Within HSE, AgBaN [#15] (+2.4% uniaxial strain along [010]) is found to have a calculated band gap of 1.26 eV.
Within MACE-MPA-0+D3(BJ) (machine-learned potential), Zn3Mg4O7 [#166] (R-3m order with 43% unlike pairs) is found to have a total energy minus that of the R-3m configuration in which 14% of pairs are unlike of -2.157 meV/atom.
Ga4B3As7 [#160] was studied in PET-OMAD-S+D3(BJ) (machine-learned potential), where its ΔHf equals 0.03 eV per atom.
Within LAK, PtRu7 [#42] is found to have a N(E) within ~0.2 eV of EF of 0.842 states/eV per atom.
ZnK2Se2 [#72] (on the lattice of K2MnSe2) was studied in GGA-PBEsol, where its Debye temperature derived from elastic moduli equals 188.4 K.
Within PBEsol+DMFT, NiIrFe4Ge2 [#115] is found to have a calculated band gap of 0.00 eV.
In the lab, Cu (Fm-3m) shows a volume of 11.81 Å³/atom (diffraction). Within AM05, bcc Cu is found to have a V/N of 11.3 Å³/atom.
Within r²SCAN, Rh2CaBa3O8 [#164] is found to have a ΔHf of -1.99 eV per atom.
Within r²SCAN, Pd7PbP2 [I4/mmm] (-1.2% biaxial strain in the (001) plane) (remark: doubtful) is found to have a N(E) within ~0.2 eV of EF of 0.406 states/eV per atom.
Within r²SCAN, CaIn2I4 [C2/m] is found to have a K0 of 10 GPa.
Sn3Ge12Si [R3m] was studied in GGA-PBEsol, where its ΔHf equals 0.05 eV per atom.
When NiPt (disordered, Fm-3m) is measured, the saturation moment per atom is 0.25 μB (disordered, vibrating sample magnetometer). Within LDA+SOC, NiPt [#166] is found to have a net spin moment of 0.44 μB/atom.